Computed values

Crystal & Symmetry & System & Method & Result & measured \\
\hline
orthorhombic NaClO4 & No. 63 & - & r2SCAN meta-GGA & computed direct band gap 6.98 eV & - \\
PdSe2Br6 & No. 12 & - & HSEsol & computed direct band gap 2.04 eV; density 3.90 g/cm3; E_compound − E_competing phases 71 meV atom⁻¹ & - \\
V3C2 & No. 70 & - & r2SCAN meta-GGA & enthalpy of formation -0.60 eV per atom & - \\
Gd(OH)3 & No. 4 & - & r2SCAN+rVV10 & net magnetic moment μ 0.00 μB/atom & Gd(OH)3 (P63/m): saturation moment per atom 0.9986 μB (powder, in a saturating field, 2 K, SQUID magnetisation) \\
Cu3BS3 & No. 9 & - & r2SCAN meta-GGA & enthalpy of formation -0.26 eV per atom & - \\
CrCoRu2P2 & Pmn21 & - & DFT-LDA & density 9.09 g/cm3; D(E_F) 0.87 per eV per atom & - \\
Li2FeAgAs2 & P-4m2 & - & HSE06 hybrid DFT & computed band gap 0.20 eV & - \\
Sr2Ta2O7 & No. 63 & - & HSE06 hybrid DFT & atomic volume 14.0 A^3/atom & Sr2Ta2O7 (Cmc21): volume 13.84 Å³/atom (diffraction) \\
Cs2NaEuF6 & No. 225 & - & r2SCAN meta-GGA & elastic shear modulus 19.7 GPa; Young's modulus 50 GPa & - \\
RbSO4F & No. 2 & - & r2SCAN meta-GGA & enthalpy of formation -1.42 eV per atom & - \\
LiBiO2 & No. 99 & - & rev-vdW-DF2 & atomic volume 14.2 A^3/atom & LiBiO2 (Ibam): volume 14.51 Å³/atom (diffraction) \\
NaTlMnI4 & No. 82 & - & r2SCAN meta-GGA & largest site-resolved magnetic moment 4.46 μB; J_s 0.00 T; energy gain of the FM state over the most stable alternative spin configuration -1 meV per magnetic atom & - \\
zinc blende ZnO & - & - & HSE06 hybrid DFT & computed direct band gap 2.43 eV & band gap 3.27 eV (zinc blende) \\
AgCuCl2 & No. 10 & - & r2SCAN+rVV10 & net magnetic moment μ 0.00 μB/atom & - \\
MnCoIr2Si2 & No. 11 & - & r2SCAN meta-GGA & net magnetic moment μ 0.00 μB/atom & - \\
RbScO2 & No. 194 & treated as non-magnetic & r2SCAN meta-GGA & density 4.61 g/cm3; cohesive energy 5.55 eV per atom & - \\
LiBeP & No. 129 & - & r2SCAN+rVV10 & density 2.00 g/cm3; E_compound − E_competing phases -129 meV atom⁻¹; cohesive energy 3.69 eV per atom & density 1.98 g/cm³ (anti-PbFCl type) \\
Na5Ni2Sn5As6 & P3m1 & - & r2SCAN, from the Fermi surface & average plasma frequency ω_p 2.17 eV & - \\
Hg2SO4 & No. 119 & - & r2SCAN meta-GGA & enthalpy of formation -0.92 eV per atom & Hg2SO4 (P2/c): formation enthalpy -743.09 kJ/mol (298 K) \\
HfCo5 & No. 186 & - & r2SCAN meta-GGA & atomic volume 12.4 A^3/atom & - \\
MnInBr3 & No. 62 & - & r2SCAN+U & enthalpy of formation -1.07 eV per atom & - \\
TlBiCd3Te5 & No. 160 & - & r2SCAN+rVV10 & compression modulus 38 GPa & - \\
NiAs-type TiSb & - & u: 6.0, double counting: fixed, kelvin: 600 & PBEsol+DMFT at 600 K with U = 6 eV and a fixed double counting, paramagnetic & computed paramagnetic-phase band gap from dynamical mean-field theory 0.0 eV; m*/m_band (DMFT) 1.5; Sommerfeld coefficient γ per formula unit from DMFT 7.3 mJ/(mol K²); max. long-lived local moment m_z (DMFT, PM phase) 0.3 μB; largest DMFT instantaneous on-site magnetic moment (z component) 1.68 μB & - \\
LaCuAl3 & I4mm & - & DFT (PBE) & atomic volume 19.8 A^3/atom & - \\